Q: What does r2SCAN give for NbC (niobium carbide) [#187]?
A: The DOS near EF (about ±0.2 eV) is 0.784 states/eV per atom, the mean magnitude of the group velocity on the Fermi surface is 3.732 10⁵ m/s, the directionally averaged bare plasma frequency is 5.392 eV, the intraband plasma frequency ωp (E ∥ ab) is 5.622 eV, the c-axis Drude plasma frequency is 4.899 eV and the orientation-averaged ρλ product is 7.214 10⁻¹⁶ Ω m².

Task: estimate the PBE+SOC result for W2Mo [I4/mmm].
Answer: DOS near EF (about ±0.2 eV) 0.494 states/eV per atom and mean magnitude of the group velocity on the Fermi surface 7.026 10⁵ m/s

Task: estimate the PBEsol result for RuRh [P-3m1].
Answer: DOS near EF (about ±0.2 eV) 0.997 states/eV per atom, mean magnitude of the group velocity on the Fermi surface 4.645 10⁵ m/s, Voigt–Reuss–Hill shear modulus 154.1 GPa, isotropic Young's modulus in the Voigt–Reuss–Hill (VRH) scheme 398.2 GPa, second-order elastic constant C11 566.7 GPa and second-order elastic constant C12 195.0 GPa

Q: What does vdW-DF give for CaPd2As2 [#139] (lattice parameters set to CaFe2As2 values)?
A: The DOS near EF (about ±0.2 eV) is 0.511 states/eV per atom.

Q: What does PBE give for CoTi2 [#225]?
A: The DOS near EF (about ±0.2 eV) is 1.018 states/eV per atom.

Q: What does LDA give for Zr2MoN [P63/mmc]?
A: The DOS near EF (about ±0.2 eV) is 1.067 states/eV per atom.

Task: estimate the PBEsol result for TiW3Al2C2 [#156].
Answer: DOS near EF (about ±0.2 eV) 0.416 states/eV per atom, Voigt–Reuss–Hill shear modulus 118.5 GPa, isotropic Young's modulus in the Voigt–Reuss–Hill (VRH) scheme 295.6 GPa, second-order elastic constant C11 319.8 GPa, second-order elastic constant C12 73.56 GPa and second-order elastic constant C13 163.9 GPa

Q: What does PBEsol give for Ti2MoCN2 [#107]?
A: The DOS near EF (about ±0.2 eV) is 0.421 states/eV per atom, the Voigt–Reuss–Hill shear modulus is 161.1 GPa, the isotropic Young's modulus in the Voigt–Reuss–Hill (VRH) scheme is 410.7 GPa, the second-order elastic constant C11 is 512.9 GPa, the second-order elastic constant C12 is 302.7 GPa and the second-order elastic constant C13 is 135.3 GPa.

Q: What does revTPSS give for W3Nb [#221]?
A: The DOS near EF (about ±0.2 eV) is 1.452 states/eV per atom and the mean magnitude of the group velocity on the Fermi surface is 3.487 10⁵ m/s.

Task: estimate the rev-vdW-DF2 result for TiAu2In [#225].
Answer: DOS near EF (about ±0.2 eV) 0.549 states/eV per atom and mean magnitude of the group velocity on the Fermi surface 4.064 10⁵ m/s

Task: estimate the r2SCAN result for HfWN2 [P-6m2].
Answer: DOS near EF (about ±0.2 eV) 0.116 states/eV per atom

Task: estimate the LDA result for L12 ScPt3.
Answer: DOS near EF (about ±0.2 eV) 0.660 states/eV per atom and mean magnitude of the group velocity on the Fermi surface 4.038 10⁵ m/s

Q: What does r2SCAN give for Ga [Cmce] (+3.6% shear strain between [010] and [001])?
A: The DOS near EF (about ±0.2 eV) is 0.174 states/eV per atom, the mean magnitude of the group velocity on the Fermi surface is 8.463 10⁵ m/s, the directionally averaged bare plasma frequency is 5.569 eV, the orientation-averaged ρλ product is 20.25 10⁻¹⁶ Ω m², the strain energy Es is 3.779 meV per atom and the σ_shear is 1.748 GPa.

Q: What does r2SCAN give for B2 CdAg?
A: The DOS near EF (about ±0.2 eV) is 0.244 states/eV per atom, the directionally averaged bare plasma frequency is 9.322 eV and the orientation-averaged ρλ product is 9.028 10⁻¹⁶ Ω m².

Task: estimate the PBE result for CaSi2Ge2 [P-3m1] (on the lattice of CaAl2Ge2).
Answer: DOS near EF (about ±0.2 eV) 0.307 states/eV per atom

Q: What does LDA give for NiCu2In [#216] (lattice parameters set to NiCu2Al values)?
A: The DOS near EF (about ±0.2 eV) is 0.360 states/eV per atom, the mean magnitude of the group velocity on the Fermi surface is 9.114 10⁵ m/s and the maximum site-projected spin moment is 0.000 μ_B.

Q: What does PW91 give for TaZr2TiN4 [#123] (lattice parameters set to HfZr2TiN4 values)?
A: The DOS near EF (about ±0.2 eV) is 0.400 states/eV per atom.

Q: What does r2SCAN give for Zr3Al [#221] (at a pressure of 4 GPa)?
A: The DOS near EF (about ±0.2 eV) is 0.671 states/eV per atom and the mean magnitude of the group velocity on the Fermi surface is 3.484 10⁵ m/s.

Task: estimate the PBE result for face-centered cubic lead (at a pressure of 2 GPa).
Answer: DOS near EF (about ±0.2 eV) 0.500 states/eV per atom and mean magnitude of the group velocity on the Fermi surface 14.11 10⁵ m/s

Q: What does PBEsol give for NbPt2 [#71]?
A: The DOS near EF (about ±0.2 eV) is 0.531 states/eV per atom, the mean magnitude of the group velocity on the Fermi surface is 6.272 10⁵ m/s, the Voigt–Reuss–Hill shear modulus is 124.3 GPa, the isotropic Young's modulus in the Voigt–Reuss–Hill (VRH) scheme is 324.0 GPa, the ν (Hill average) is 0.304 and the polycrystalline longitudinal sound velocity is 5.059 km/s.

Q: What does PBE give for Hf2Si (dihafnium silicide) [#140]?
A: The DOS near EF (about ±0.2 eV) is 0.414 states/eV per atom.

Task: estimate the PBEsol result for Hf2Ge [#140].
Answer: DOS near EF (about ±0.2 eV) 0.391 states/eV per atom, directionally averaged bare plasma frequency 3.834 eV, intraband plasma frequency ωp (E ∥ ab) 2.939 eV, c-axis Drude plasma frequency 5.180 eV, orientation-averaged ρλ product 17.25 10⁻¹⁶ Ω m² and ρ0λ within the basal plane 26.52 10⁻¹⁶ Ω m²

Q: What does PBEsol give for W2AgPt [Pmm2]?
A: The DOS near EF (about ±0.2 eV) is 0.526 states/eV per atom, the mean magnitude of the group velocity on the Fermi surface is 4.042 10⁵ m/s, the Voigt–Reuss–Hill shear modulus is 101.9 GPa, the isotropic Young's modulus in the Voigt–Reuss–Hill (VRH) scheme is 271.7 GPa, the directionally averaged bare plasma frequency is 4.496 eV and the orientation-averaged ρλ product is 13.16 10⁻¹⁶ Ω m².

Task: estimate the PBEsol result for fluorite-type AuGa2 (under biaxial strain of +3% in the (001) plane).
Answer: DOS near EF (about ±0.2 eV) 0.318 states/eV per atom, mean magnitude of the group velocity on the Fermi surface 10.94 10⁵ m/s, directionally averaged bare plasma frequency 7.680 eV, intraband plasma frequency ωp (E ∥ ab) 7.951 eV, c-axis Drude plasma frequency 7.108 eV and orientation-averaged ρλ product 10.24 10⁻¹⁶ Ω m²

Q: What does PBEsol give for TaW2 [#164]?
A: The DOS near EF (about ±0.2 eV) is 0.425 states/eV per atom, the mean magnitude of the group velocity on the Fermi surface is 7.730 10⁵ m/s, the directionally averaged bare plasma frequency is 7.396 eV, the intraband plasma frequency ωp (E ∥ ab) is 7.387 eV, the c-axis Drude plasma frequency is 7.414 eV and the orientation-averaged ρλ product is 8.597 10⁻¹⁶ Ω m².

Task: estimate the optB88-vdW result for CsIn [#227] (remark: doubtful).
Answer: DOS near EF (about ±0.2 eV) 0.300 states/eV per atom

Q: What does PBEsol give for O1-lithium titanium disulfide?
A: The DOS near EF (about ±0.2 eV) is 0.483 states/eV per atom, the mean magnitude of the group velocity on the Fermi surface is 3.940 10⁵ m/s, the directionally averaged bare plasma frequency is 3.900 eV, the intraband plasma frequency ωp (E ∥ ab) is 4.570 eV, the c-axis Drude plasma frequency is 1.964 eV and the orientation-averaged ρλ product is 14.18 10⁻¹⁶ Ω m².

Q: What does r2SCAN give for ordered Zr0.25Ti0.75N [#123]?
A: The DOS near EF (about ±0.2 eV) is 0.414 states/eV per atom.

Q: What does PBE give for alpha-Sn [Fd-3m]?
A: The DOS near EF (about ±0.2 eV) is 0.093 states/eV per atom.

Task: estimate the PBE result for TiTaSi2 [#123].
Answer: DOS near EF (about ±0.2 eV) 0.623 states/eV per atom

Task: estimate the PBEsol result for Re [Fm-3m].
Answer: DOS near EF (about ±0.2 eV) 0.837 states/eV per atom, mean magnitude of the group velocity on the Fermi surface 7.428 10⁵ m/s, directionally averaged bare plasma frequency 9.672 eV, orientation-averaged ρλ product 4.444 10⁻¹⁶ Ω m² and E − E_hcp 67.38 meV per atom

Q: What does PBEsol give for 4H hexagonal silver (at a pressure of 5 GPa)?
A: The DOS near EF (about ±0.2 eV) is 0.268 states/eV per atom, the mean magnitude of the group velocity on the Fermi surface is 13.61 10⁵ m/s, the directionally averaged bare plasma frequency is 9.066 eV, the intraband plasma frequency ωp (E ∥ ab) is 9.029 eV, the c-axis Drude plasma frequency is 9.138 eV and the orientation-averaged ρλ product is 8.364 10⁻¹⁶ Ω m².
In experiments on Ag (Fm-3m) at ambient pressure, the plasma energy is 8.88 eV (Drude fit to reflectance), the plasma energy is 9 eV (approximate, Drude plasma energy) and the plasma energy is 8.9 eV (Drude fit to optical data).